Computed values

Within PBE+D3(BJ), elpasolite (dipotassium sodium aluminum hexafluoride) (-2% biaxial strain in the (111) plane) is found to have a calculated lowest direct band-gap energy E_dir of 7.328 eV.

Mo2S3Se [P3m1] (+0.5% uniaxial strain along [11-20]) was studied in DFT (LDA), where its calculated lowest direct band-gap energy E_dir equals 1.310 eV.

Within DFT-PBEsol, ordered CdTe0.5Se0.5 [No. 115] (-3.6% biaxial strain in the (110) plane) is found to have a calculated lowest direct band-gap energy E_dir of 0.339 eV.

Mg4HfSiO8 [No. 216] was studied in PBE0, where its calculated lowest direct band-gap energy E_dir equals 6.909 eV.

In2GeSnO7 [Cm] was studied in DFT-PBEsol, where its calculated lowest direct band-gap energy E_dir equals 1.797 eV.

In the lab, BN (hexagonal (layered), P63/mmc) shows a smallest direct gap of 6.42 eV (film, 300 K, photocurrent excitation spectroscopy). Within DFT-PBEsol, boron nitride (BN) [No. 42] (+2.4% biaxial strain in the (010) plane, other dimensions held) is found to have a calculated lowest direct band-gap energy E_dir of 4.268 eV.

Within WC, YSc2InN4 [I-4m2] is found to have a calculated lowest direct band-gap energy E_dir of 0.716 eV.

A sheet of NaSbSeTe (+1.2% uniaxial strain along a shortest lattice vector) was studied in DFT-PBEsol, where its calculated lowest direct band-gap energy E_dir equals 0.495 eV.

Pb2InPO6 [No. 25] was studied in DFT-HSE06, where its calculated lowest direct band-gap energy E_dir equals 2.447 eV.

ordered Sn0.75Si0.25C [No. 215] was studied in DFT-PBEsol, where its calculated lowest direct band-gap energy E_dir equals 1.720 eV.

Within HSE06@PBE, Ga3Al3NAs5 [No. 25] (+0.8% biaxial strain in the (001) plane) is found to have a calculated lowest direct band-gap energy E_dir of 1.248 eV.

Mg6ZnO7 [R-3m] (-0.75% biaxial strain in the (10-10) plane) was studied in DFT-PBEsol, where its calculated lowest direct band-gap energy E_dir equals 3.534 eV.

Experiment gives unstrained SrCl2 (Fm-3m) a band gap of 7.5 eV (Cl K and L2). Within DFT-PBE, fluorite-type strontium dichloride [No. 225] (-1% biaxial strain in the (001) plane) is found to have a calculated lowest direct band-gap energy E_dir of 5.479 eV.

Within HSE06@PBE, ordered Sn0.5Ge2.5N4 [No. 216] (+0.8% uniaxial strain along [001]) is found to have a calculated lowest direct band-gap energy E_dir of 2.520 eV.

Within DFT-PBE, HfPtSi [F-43m] is found to have a calculated lowest direct band-gap energy E_dir of 2.143 eV.

Within DFT-PBEsol, ordered Sn0.2Si0.8 [No. 160] (+1.2% biaxial strain in the (0001) plane) (remark: doubtful: the gap is so narrow that the bands may be crossed or inverted) is found to have a calculated lowest direct band-gap energy E_dir of 0.146 eV.

In2AlPAs2 [Cm] was studied in B3LYP, where its calculated lowest direct band-gap energy E_dir equals 2.028 eV.

LuPbAsI2 [No. 187] was studied in rVV10, where its calculated lowest direct band-gap energy E_dir equals 0.811 eV.

Within HSE06@PBE, dipotassium fluorophosphate (K2PO3F) [No. 62] is found to have a calculated lowest direct band-gap energy E_dir of 6.470 eV.

Within DFT-PBE, InGaAlN3 [Cm] is found to have a calculated lowest direct band-gap energy E_dir of 1.164 eV.

Ba3HfTi2O9 [No. 99] (-1.2% biaxial strain in the (001) plane) was studied in DFT-PBE, where its calculated lowest direct band-gap energy E_dir equals 2.205 eV.

Within PW91, pyrochlore yttrium digermanate (+2.4% uniaxial strain along [111], other dimensions held) is found to have a calculated lowest direct band-gap energy E_dir of 3.161 eV.

Within HSE06@PBE, a sheet of ordered Cd0.5Hg0.5Br2 (+1.6% uniaxial strain in its plane, at right angles to a shortest lattice vector) is found to have a calculated lowest direct band-gap energy E_dir of 3.218 eV.

ordered HgCl0.5I0.5 [No. 107] (+3% uniaxial strain along [110]) was studied in LDA (VWN), where its calculated lowest direct band-gap energy E_dir equals 2.399 eV.

Experimentally, ZnO (P63mc) has a band gap of 3.44 eV (0 K). Within DFT-PBE, wurtzite ZnO [P63mc] is found to have a calculated lowest direct band-gap energy E_dir of 0.717 eV.

Within HSE06+D3(BJ)-ATM, ordered Hf0.25Zr0.75Se2 [No. 164] (-0.8% biaxial strain in the (0001) plane) (remark: doubtful: the step to a band edge, which was taken from another method's bands, may not hold here) is found to have a calculated lowest direct band-gap energy E_dir of 0.846 eV.

AlTaO4 [Cmmm] was studied in DFT (LDA), where its calculated lowest direct band-gap energy E_dir equals 1.589 eV.

When unstrained InSe (P-6m2) is measured, the band gap is 1.31 eV (4 K, near-band-edge photoluminescence peak). Within PBE+D3(BJ), ε-indium(II) selenide [No. 187] (-2% biaxial strain in the (0001) plane) is found to have a calculated lowest direct band-gap energy E_dir of 0.685 eV.

GeSi3O8 [R3m] was studied in HSE06@PBE, where its calculated lowest direct band-gap energy E_dir equals 6.442 eV.

PtP2SnSe6 [C2] (+0.5% uniaxial strain along [001]) was studied in HSE06@PBE, where its calculated lowest direct band-gap energy E_dir equals 1.324 eV.

1T-hafnium(IV) sulfide [No. 164] (+2% uniaxial strain along [11-20], other dimensions held) was studied in HSE06@PBE, where its calculated lowest direct band-gap energy E_dir equals 2.799 eV.

Within GFN1-xTB (tight binding), W4S3Se5 [Cm] (Cm order with 50% unlike pairs) is found to have a calculated lowest direct band-gap energy E_dir of 1.672 eV.